Calculated properties

1. gamma-CuTi-type TiAg: revPBE+D3 lattice constant a 2.846 Å, c 8.001 Å; vs experiment: a = 2.903 Å